First-principles data

- Ti₄Co₇Ni (space group P2/m), at a pressure of 10 GPa: r2SCAN (remark: without LO-TO splitting) ω_max(Γ) 422 cm⁻¹
- SrPt₂Cu₃ (space group P6/mmm), same cell size and shape as SrPt₂Au₃: r2SCAN (remark: without LO-TO splitting) ω_max(Γ) 123 cm⁻¹
- Ca3Ag2Al (space group Cmmm): PBEsol (remark: without LO-TO splitting) ω_max(Γ) 239 cm⁻¹
- SiC (space group Cmmm): GFN1-xTB (tight binding) (remark: without LO-TO splitting) ω_max(Γ) 1301 cm⁻¹; vs observed: SiC (3-layer polytype, F-43m): highest zone-centre phonon 795 cm⁻¹ (Raman)
- L10 NiFe (space group P4/mmm), -3% uniaxial strain along [100]: MACE-MPA-0 (machine-learned potential) (remark: without LO-TO splitting) ω_max(Γ) 261 cm⁻¹
- B1 lead selenide, sheared by +6.75% between the [110] and [001] axes: r2SCAN+rVV10 (remark: without LO-TO splitting) ω_max(Γ) 57 cm⁻¹; vs observed: unstrained PbSe (Fm-3m): zone-centre TO phonon 5.4 meV (far-infrared reflection)
- CsVTe₃ (space group C222₁): r2SCAN (remark: without LO-TO splitting) ω_max(Γ) 302 cm⁻¹
- Ra₂MgSeO₆ (space group Fm3̄m): PBEsol (remark: without LO-TO splitting) ω_max(Γ) 617 cm⁻¹
- Ba₅SSe₄ (space group Immm): r2SCAN (remark: without LO-TO splitting) ω_max(Γ) 194 cm⁻¹
- chromium(II) sulfide (CrS) (space group P6₃/mmc): HSE06 (remark: not the ground state; doubtful; without LO-TO splitting) ω_max(Γ) 282 cm⁻¹
- Mg₂ZrO₄ (space group C2/m): PET-OMAD-S (machine-learned potential) (remark: without LO-TO splitting) ω_max(Γ) 698 cm⁻¹
- Y₄InZn (space group P4/mmm), same cell size and shape as Y₄AuZn: SevenNet-0 (machine-learned potential) (remark: without LO-TO splitting) ω_max(Γ) 131 cm⁻¹